Calculated properties

compound, symmetry, case, measured, functional, remark, result
Ga4 Ni1 Ti5, "P4/mmm, tetragonal", -, -, r2SCAN+rVV10, doubtful: it includes the strain energy of another functional's geometry, energy of formation -0.51 eV/atom
copper indium selenide, "I-42m, tetragonal", -, CuInSe2 (I-42d): bulk modulus = 72 GPa (X-ray diffraction in a diamond anvil cell), PET-MAD-S 1.6 (machine-learned potential), -, bulk modulus 23 GPa
Al2 As1 In1 Sb2, "P1, triclinic", "neutral O in an interstitial position, pure-element reservoirs, 48-atom supercell", -, MACE-MPA-0 (machine-learned potential), -, defect formation energy -2.70 eV
C2 Fe1 Y2, "C2/m, monoclinic", "neutral C-site vacancy (next to 1 Fe), 30-atom simulation cell", -, HSE12, -, density of states within about 0.4 eV of the Fermi level 0.240 states/eV per atom; spin polarisation near the Fermi level -22.72 %; net spin moment of the cell 12.78 μB; largest spin moment on one atom 2.927 μB
La4 O1 Sn2, "I4/mmm, tetragonal", "(100) surface plane, d_slab = 7.2 Å", -, HSE12s, -, calculated band gap 0.00 eV
Al1 Ga3 In1 Sb5, "Cm, monoclinic", "neutral Ga-site vacancy (site 2 of 3), 30-atom simulation cell", -, PBE0, doubtful, net spin moment of the cell 0.012 μB; largest spin moment on one atom 0.003 μB
Bi7 La3, -, "(010) surface slab, approximately 13 Å thick, with As on the outermost Bi sites", -, BEEF-vdW, -, work function 3.49 eV
Ca2 Cd1 Sb2, "Pnma, orthorhombic", "(001) surface plane, d_slab = 8.7 Å", -, r2SCAN+rVV10, -, ionization energy 3.39 eV
Bi6 S1 Te7, "Cm, monoclinic", -, -, DFT-LDA, -, calculated band gap 0.00 eV
Ga1 La2 N3, "C2/c, monoclinic", "Ga-site Zn, 1/4 substitution", -, r2SCAN+D3(BJ)-ATM, -, net spin moment of the cell 0.994 μB; largest spin moment on one atom 0.260 μB
O6 Rh2 Sr1, "P-31m, trigonal", "(11-20) surface plane, d_slab = 5.2 Å", -, PBEsol+DMFT, -, largest lasting moment of a d shell in the paramagnet 0.007 μB; largest instantaneous moment of a d shell 1.367 μB
germanium(IV) oxide, -, "(001) surface slab, approximately 10 Å thick, with S on the outermost O sites", -, r2SCAN meta-GGA, -, ionization energy 7.45 eV